Calculated properties

With GLLB-SC, we obtain for orthorhombic SnPbSSe (space group Amm2, #38) a mh* (harmonic average over directions) of 0.188 mₑ. With r2SCAN, we obtain for zinc-blende SiGe (space group F-43m) a total-energy difference E − E_P3m1 of -12.09 meV atom⁻¹. With r2SCAN, we obtain for cubic perovskite PbSnO3 (space group Pm-3m) an electron band mass of 0.27 mₑ. In the lab, Fe (Im-3m) shows a shear modulus of 82 GPa (α, 293 K), a Young's modulus of 210 GPa (α, 293 K) and a C11 of 242 GPa (bcc α). With PBE, we obtain for bcc elemental iron (space group Im-3m, #229) a mean density of states in a window of roughly ±0.2 eV centred on EF of 0.970 states/eV per atom, an average band velocity magnitude at EF of 3.972 10⁵ m/s, a spin polarization ratio near the Fermi energy of 46.40 %, a Hill shear modulus of 84.76 GPa, a VRH Young's modulus of 221.3 GPa and a C11 of 278.4 GPa. With HSE06, we obtain for monoclinic Pt₂TiHfS₈ (space group C2/m, #12) (on the lattice of HfTiSn2S8) a calculated Eg (direct) of 1.525 eV. With MACE-MPA-0 (machine-learned potential), we obtain for tetragonal strontium digermanide (space group I4/mmm, #139) an enthalpy of formation of -0.20 eV atom⁻¹. In experiments on Sr2NiMoO6 (I4/m), the volume is 12.16 Å³/atom (diffraction). With r2SCAN, we obtain for Sr2NiMoO6 (space group I4/m) (remark: not the ground state) a V/N of 12.1 Å³/atom. Calculations on monoclinic VTaO₅ (space group C2/m, #12) (+2% biaxial strain in the (001) plane, other dimensions held) with PBE yield a strain energy per atom of 9.783 meV atom⁻¹ and an average in-plane stress (tensile positive) of 4.895 GPa. With PBE+D3(BJ), we obtain for orthorhombic TiZrN₂I₂ (space group Pmm2, #25) (-1.6% uniaxial strain along [100]) a lattice parameter a of 3.567 Å, a lattice constant b of 4.027 Å, a c lattice constant of 9.159 Å, a theoretical density of 5.311 g/cm³, a mean distance to the closest neighbouring atom of 2.329 Å and a min. I–1NN distance of 2.814 Å. Calculations on tetragonal Ag₃Ni (space group P4/mmm, #123) (-1.5% uniaxial strain along [110], other dimensions held) with MACE-MPA-0 (machine-learned potential) (remark: without LO-TO splitting) yield a highest Γ-point phonon frequency of 185 cm^-1. With PBE, we obtain for B2 RuTi (+3% uniaxial strain along [001]) (remark: doubtful) a strain energy per atom of 12.09 meV atom⁻¹. Calculations on tetragonal ReWO₆ (space group P4/mmm, #123) with PET-OMAD-S (machine-learned potential) yield a V/N of 13.5 Å³/atom. Calculations on a freestanding sheet of gallium monosulfide (+4.8% biaxial strain in its plane) with LDA yield a strain energy per atom of 39.55 meV atom⁻¹ and a mean in-plane stress (σxx + σyy)/2 (negative in compression) of 4.346 N/m. With WC, we obtain for trigonal Zn₅MgSe₃Te₃ (space group P3m1, #156) a V/N of 26.7 Å³/atom. Calculations on hexagonal Mn₂SrBaO₆ (space group P-6m2, #187) (spins ferromagnetic) with r2SCAN yield a maximum spin magnetic moment on a single atom of 2.806 μB. With revPBE, we obtain for orthorhombic PdTiSi (space group F222, #22) (on the lattice of TiGeSi) a calculated bandgap energy of 0.00 eV. With mBJ, we obtain for Sr2HfSnO6 (space group C2/m) a calculated Eg (direct) of 5.576 eV. Calculations on orthorhombic Al₂Ni (space group Cmcm, #63) with PBEsol yield a theoretical density of 4.753 g/cm³, a mean distance to the closest neighbouring atom of 2.515 Å, a lattice parameter a of 3.478 Å, a lattice constant b of 11.62 Å, a c lattice constant of 3.896 Å and an average of the 12 shortest interatomic distances from the Ni site of 2.658 Å. Calculations on rhombohedral manganese metagermanate (space group R3c, #161) with r2SCAN (remark: not the ground state) yield a magnetic moment per atom of 1.00 μB/atom. With HSEsol, we obtain for a sheet of Ge2S3Se (on the lattice of Sn2S3Se) a calculated Eg (direct) of 1.387 eV. With PBE, we obtain for tetragonal PbPdAg₂O₄ (space group I-4m2, #119) a V/N of 14.4 Å³/atom. With r2SCAN, we obtain for trigonal AlBNAs (space group P3m1, #156) a V/N of 12.4 Å³/atom. Calculations on ThAu2 (space group P6/mmm) with SevenNet-0 (machine-learned potential) (remark: without LO-TO splitting) yield a highest Γ-point phonon frequency of 121 cm^-1. With PBE, we obtain for monoclinic yttrium orthotantalate (space group P2₁, #4) (+2.4% biaxial strain in the (001) plane, other dimensions held) (remark: doubtful) a mh* (harmonic average over directions) of 2.012 mₑ.